At the MACE-MPA-0 (machine-learned potential) level, FeCoNi14 (Amm2) shows an energy of formation of -0.01 eV/atom.
According to r²SCAN, Co2Ga2IrMn2Pd (#115) (at p = 4 GPa) has a lattice constant a of 4.179 Å, a lattice constant c of 5.867 Å, a density of 10.79 g/cm³, a mean distance to the nearest neighbour of 2.548 Å, a shortest distance from Ga to its first shell of neighbours of 2.550 Å and a longest distance from Ga to its first shell of neighbours of 2.555 Å.
According to PET-OMat-S+D3(BJ) (machine-learned potential), C2IKN2 (#12) (-1% uniaxial strain parallel to [010]) has an energy relative to the unstrained cell of 0.246 meV/atom and a uniaxial stress, positive in tension of -0.219 GPa.
At the r²SCAN level, AlGa4InN6 (#146) shows a calculated smallest direct gap of 2.156 eV.
According to rev-vdW-DF2, AlB2N3 (#8) (at p = 3 GPa) has a mean electron mass of 0.86 m_e.
According to r²SCAN, Al3Cu2 (#164) (under biaxial strain of -1.6% in the (10-10) plane) has a volume of 14.2 Å³/atom.
According to rSCAN, Al6CuIrPt (#99) (remark: doubtful: it includes the strain energy of another functional's geometry) has an energy of formation of -0.47 eV/atom.
According to r²SCAN, Bi2GeO5 (Cmc21) (+1.5% biaxial strain in the (001) plane) has a volume of 15.0 Å³/atom. Experimentally, unstrained Bi2GeO5 (Cmc21) has a volume of 14.46 Å³/atom (diffraction).